We ran DFT-HSE06 on CoLiK$_2$H$_6$ (space group Fm$\bar{3}$m) and found that its heat of formation is -0.26 eV per atom.
We ran HSEsol on HfBaTe$_3$ (space group P6$_3$mc) and found that its heat of formation is -1.33 eV per atom.
When Os$_2$SbPTe$_2$ (space group P2$_1$) (spin polarisation off) is calculated with DFT-PBE, the heat of formation is -0.15 eV per atom.
We ran DFT-r2SCAN on Ca3Ru2Ga2Si4 (space group Immm) and found that its heat of formation is -0.65 eV per atom.
We ran DFT-r2SCAN on NbCuS$_2$ (space group P$\bar{6}$m2) and found that its heat of formation is -0.92 eV per atom.
When Fe$_3$NiLi$_4$O$_8$ (space group C2/m) is calculated with DFT-r2SCAN, the heat of formation is -1.78 eV per atom.
We ran r²SCAN+U on Fe2Mo3O12 (space group Pm) and found that its heat of formation is -1.82 eV per atom. Measurements on Fe2Mo3O12 (P21/c) find a formation enthalpy of -2937 kJ/mol.
When Tm2NiSiO6 (space group P21/c) is calculated with DFT-PBE, the heat of formation is -2.75 eV per atom.
We ran DFT-r2SCAN on HfCrCuSe$_4$ (space group Imma) and found that its heat of formation is -1.02 eV per atom.
We ran DFT-r2SCAN on Be$_4$ZrSc (space group F$\bar{4}$3m) and found that its heat of formation is -0.08 eV per atom.
We ran r²SCAN+rVV10 on antiperovskite InLa$_3$C and found that its heat of formation is -0.46 eV per atom.
When In$_2$IrLa (space group Cmcm) is calculated with DFT-r2SCAN, the heat of formation is -0.70 eV per atom.
When heptascandium decachloride (Sc$_7$Cl$_{10}$) (space group C2/m) is calculated with DFT-r2SCAN, the heat of formation is -1.98 eV per atom.
We ran DFT-r2SCAN on TiAlLaBaO$_6$ (space group R3m) and found that its heat of formation is -3.48 eV per atom.
When SiC (space group P-3m1) (no spin) is calculated with DFT-PBE, the heat of formation is -0.03 eV per atom. When SiC (F-43m) is measured, the formation enthalpy is -73.1 kJ/mol (give or take 0.033, at 298 K).
When Ni(ClO2)Cl2 (space group Pc) is calculated with r²SCAN+U, the heat of formation is -0.45 eV per atom.
We ran DFT-r2SCAN on BaMgSi (space group I41md) and found that its heat of formation is -0.32 eV per atom.
We ran DFT-r2SCAN on CrOBr (space group Pmmn) and found that its heat of formation is -1.78 eV per atom.
We ran DFT-r2SCAN on InPO4 (space group I-4) and found that its heat of formation is -2.13 eV per atom.
When NiCuF$_5$ (space group Cc) is calculated with r²SCAN+U, the heat of formation is -1.89 eV per atom.
We ran r²SCAN+U on Cr$_5$MnO$_{16}$ (space group P2/m) and found that its heat of formation is -1.61 eV per atom.
We ran r²SCAN+rVV10 on Ge$_2$As$_2$Se$_5$ (space group P$\bar{3}$m1) and found that its heat of formation is -0.13 eV per atom.
When NaGe$_2$N$_3$ (space group Cc) is calculated with DFT-r2SCAN, the heat of formation is -0.22 eV per atom.
When VOF$_2$·H$_2$O (space group Cm) is calculated with r²SCAN+rVV10, the heat of formation is -2.16 eV per atom.